DFT results

Calculations on hexagonal Y2Fe2Br (P-6m2) with DFT (PBE) yield a maximum on-site magnetic moment of 1.15 μ_B, a μ_0M_s of 0.21 T, an absolute spin polarisation at the Fermi level of 24 % and an energy change from FM to the most stable non-FM ordering of 1 meV per magnetic atom.

Calculations on cubic Co2FeGa (Fm-3m) with r2SCAN meta-GGA yield a maximum on-site magnetic moment of 2.95 μ_B, a μ_0M_s of 1.32 T and an absolute spin polarisation at the Fermi level of 6 %. In the lab, Co2FeGa (Fm-3m) shows a saturation moment per atom of 1.292 μB.